Calculated properties

Within PBE, Nb2N (P-3m1, no. 164) (remark: without LO-TO splitting) is found to have a top zone-centre optical mode of 524 cm^-1.

AlFeLa2O6 (R-3, no. 148) (biaxial ε_∥ = -0.5%, (0001) plane) was studied in PBEsol, where its net magnetization equals 0.1 μ_B/atom.

Pb8S6SeTe (R-3m, no. 166) was studied in PET-OMAD-S (machine-learned potential), where its frequency of the lowest Γ-point optical mode (negative values denote imaginary frequencies) equals 21.76 cm^-1.

Within GFN1-xTB (tight binding), ordered Sn0.125Ge0.75Si0.125 (R3m, no. 160) (biaxial ε_∥ = +1%, (11-20) plane) is found to have a volume per atom of 25 Å³/atom.

TeMoO6 (P4/mbm) was studied in PBEsol, where its volume per atom equals 13 Å³/atom.

ReMo3S8 (P-6m2, no. 187) (at 2 GPa) was studied in PBE+D3(BJ), where its volumetric strain equals -3.327 %.

Within rVV10, BN (P-6m2) (+3% biaxial strain in the (0001) plane) is found to have a volume per atom of 10 Å³/atom. As measured, unstrained BN (F-43m) has a volume of 5.91 Å³/atom (diffraction).

Within PBE+D3, Ag5PS4Cl2 (Amm2, no. 38) is found to have a CBM effective mass of 0.23 m₀.